DFT results

Within AM05, intermetallic TaCo2Al (space group P4/mmm, No. 123) (in the TaRu2Al lattice) is found to have a DOS within ~0.2 eV of EF of 0.765 states/eV per atom, a Fermi-surface average of vF of 2.354 10⁵ m/s, a spin polarisation near the Fermi level of 10.01 % and a largest local magnetic moment (spin contribution) of 0.900 μ_B. In the lab, unstrained TaCo2Al (Fm-3m) shows an ordered moment of 0.75 μB (for Co).

Within DFT-PBE, HfSiC2 (space group P-4m2, No. 115) is found to have a Hill-averaged shear modulus GH of 48.31 GPa, an E_Hill of 132.6 GPa, an elastic modulus C11 of 325.4 GPa, an elastic modulus C12 of 61.27 GPa, an elastic modulus C13 of 125.8 GPa and an elastic modulus C33 of 286.2 GPa.

intermetallic TaMo3 (space group P4/mmm, No. 123) was studied in LAK, where its Fermi-surface average of vF equals 7.167 10⁵ m/s.

InBN2 (space group P-4m2, No. 115) was studied in SevenNet-0 (machine-learned potential) (remark: without LO-TO splitting), where its highest optical phonon frequency at Γ equals 802 cm⁻¹.